Calculated properties

## hexagonal B2Re in P63/mmc
DFT (r2SCAN) results
longitudinal acoustic velocity (v_L): 7.66 km/s
transverse sound velocity: 4.79 km/s
T_D: 749 K
measured: Debye temperature = 738 K (polycrystal, 300 K, from elastic constants, resonant ultrasound spectroscopy)

## Tl2SeO4 in Pnma
BLYP results
remark: it relaxed far from the starting structure
calculated minimum direct band gap: 3.41 eV

## pyrite-type RuSe2
AM05 results
heat of formation: -0.46 eV atom⁻¹
measured: formation enthalpy = -175.3 kJ/mol (298.15 K, weighted average of second- and third-law evaluations, selenium vapour pressure)

## B20 AlPt
r2SCAN+rVV10, corrected for spin-orbit coupling results
heat of formation: -1.06 eV atom⁻¹
measured: formation enthalpy = -199.9 kJ/mol (quoted from the de Boer and Pretorius compilations)

## orthorhombic N2OSi2 in Cmc21
B3LYP results
heat of formation: -1.74 eV atom⁻¹
measured: formation enthalpy = -887.5 kJ/mol (sinoite, 298.15 K)

## tetragonal AuI in P42/ncm
BEEF-vdW results
remark: it relaxed far from the starting structure
lattice parameter a: 5.114 angstrom
c-axis length: 12.883 angstrom
measured: a = 4.36 Å (AuI type, tetragonal)

## 1T-VSe2 in P-3m1
HSE06+D3 results
remark: the same as without the splitting, since it is a metal in HSE06+D3
highest Γ-point phonon frequency including LO-TO splitting: 326 cm^-1

## zinc-blende BP in F-43m
optB88-vdW results
elastic stiffness coefficient c33: 339 GPa
elastic stiffness coefficient c44: 185 GPa
elastic stiffness coefficient c66: 185 GPa
measured: C44 = 160 GPa (zincblende, 298 K, Brillouin scattering)

## rock-salt IK
r2SCANh results
highest Γ-point phonon frequency including LO-TO splitting: 137 cm^-1
zone-centre longitudinal optic mode frequency: 137 cm^-1
measured: zone-centre LO phonon = 139 cm⁻¹ (rock-salt, single crystal, from assignment of second-order Raman spectra)

## tetragonal BNi2 in I4/mcm
revTPSS results
heat of formation: -0.35 eV atom⁻¹
measured: formation enthalpy = -63.8 kJ/mol (tetragonal, 298 K)

## EuIr2Si2 in I4/mmm
r2SCANh results
remark: in its own antiferromagnetic order
magnetic moment: 0.00 μB per atom

## CNb2Sn MAX phase
BLYP results
elastic stiffness coefficient c33: 212 GPa
elastic stiffness coefficient c44: 78.6 GPa
elastic stiffness coefficient c66: 64.4 GPa

## cubic perovskite CsCaCl3 in Pm-3m
r2SCAN-L results
lattice parameter a: 5.378 angstrom
measured: a = 5.396 Å (perovskite)

## tetragonal Au2Tm in I4/mmm
HSEsol results
lattice parameter a: 3.629 angstrom
c-axis length: 8.852 angstrom
measured: a = 3.648, c = 8.9 Å (MoSi2 type)

## Co3Al2Si3O12 in Ia-3d
HSE06+D3 results
remark: D3 may have made this false; near a switch in D3
bulk modulus: 193 GPa

## K2EuSiSe5 in P21/c
AM05 results
heat of formation: -1.09 eV atom⁻¹